Simulation summary

AuSiP (P-6m2)
functional: optB86b-vdW
average volume per atom: 20.3 Å^3/atom

GeTe (Imm2)
functional: optB86b-vdW
net magnetization: 0.00 μB per atom

YAc2ScO6 (R3)
functional: r²SCAN
enthalpy of formation: -3.75 eV atom⁻¹

InBr (indium bromide) (I4₁/amd, #141)
functional: r2SCAN+rVV10
average volume per atom: 31.2 Å^3/atom
expt.: InBr (Cmcm): volume 32.67 Å³/atom (diffraction)

SrMgGe2O6 (C2/c), temperature: 300
functional: r²SCAN
four-phonon scattering fraction for heat-carrying modes at room temperature from the Boltzmann transport equation with r2SCAN: 4 %
mean free path above which phonons carry half of the heat at room temperature (Boltzmann transport, r²SCAN): 36.2 nm

MgLi₂SiS₄ (Pnma, #62)
functional: r²SCAN
ρ: 1.78 g cm⁻³
cohesion energy: 3.90 eV atom⁻¹

LiCuSb (lithium copper antimonide) (F4̄3m, #216), species: O2
functional: r²SCAN
energy release (−ΔE) on reactive uptake of O₂: 7.68 eV per molecule
first-step gravimetric O₂ capacity: 4.2 %

tetragonal SiS2 (I-42d)
functional: r2SCAN+rVV10
CBM effective mass: 0.49 mₑ